Task: estimate the DFT-PBE result for NaTl [Fd-3m].
Answer: mean atomic volume 28.3 A^3/atom
Experimentally, NaTl (Fd-3m) has a volume of 26.19 Å³/atom (diffraction).

Q: What does DFT-PBE give for K6ZnS4 [P63mc] (-0.75% uniaxial strain along [11-20])?
A: The mean atomic volume is 29.6 A^3/atom.

Q: What does r2SCAN+D3(BJ) give for AlB5N3P3 [Amm2]?
A: The mean atomic volume is 14.6 A^3/atom.

Q: What does DFT-PBE give for cubic CsO4Cl (-0.5% uniaxial strain along [110])?
A: The mean atomic volume is 22.0 A^3/atom.
Measurements on unstrained CsO4Cl (F-43m) find a volume of 21.01 Å³/atom (diffraction).

Task: estimate the SevenNet-0 (machine-learned potential) result for AgBiS2 [R-3m].
Answer: mean atomic volume 22.6 A^3/atom
Experiment gives AgBiS2 (P-3m1) a volume of 22.79 Å³/atom (diffraction).

Q: What does PET-OMAD-S+D3(BJ) (machine-learned potential) give for Cd2SeTe [P-4m2] (-0.8% biaxial strain in the (001) plane)?
A: The mean atomic volume is 29.9 A^3/atom.

Q: What does DFT-PBEsol give for TaNbAl6 [C2/m] (C2/m order with 83% unlike pairs)?
A: The mean atomic volume is 15.6 A^3/atom.

Task: estimate the DFT-PBE result for Pd [Fm-3m].
Answer: mean atomic volume 15.5 A^3/atom
As measured, it has a volume of 14.75 Å³/atom (diffraction).

Q: What does PET-MAD-S 1.6 (machine-learned potential) give for In2Ga2As3Sb [Pm] (+1% biaxial strain in the (001) plane)?
A: The mean atomic volume is 27.3 A^3/atom.

Q: What does DFT-PBE give for Ga5AlAs6 [P3m1] (+1.6% uniaxial strain along [1-100])?
A: The mean atomic volume is 24.1 A^3/atom.

Q: What does PET-OMat-S+D3(BJ) (machine-learned potential) give for BiSb3Se2Te4 [R3m] (-1.5% biaxial strain in the (0001) plane)?
A: The mean atomic volume is 30.1 A^3/atom.

Task: estimate the DFT-PBEsol result for Pb2HgZnS4 [Cm].
Answer: mean atomic volume 25.1 A^3/atom

Task: estimate the PET-OMat-S (machine-learned potential) result for Cs2Zn2Cl3Br3 [P-6m2] (+1.2% biaxial strain in the (10-10) plane).
Answer: mean atomic volume 32.7 A^3/atom

Task: estimate the DFT-r2SCAN result for gamma TiAl.
Answer: mean atomic volume 16.1 A^3/atom

Q: What does DFT-PBE give for MgAl2CGe [P3m1] (at 1.5 GPa)?
A: The mean atomic volume is 15.4 A^3/atom.

Task: estimate the DFT-PBE result for Nb3WCo12 [P4/mmm].
Answer: mean atomic volume 11.9 A^3/atom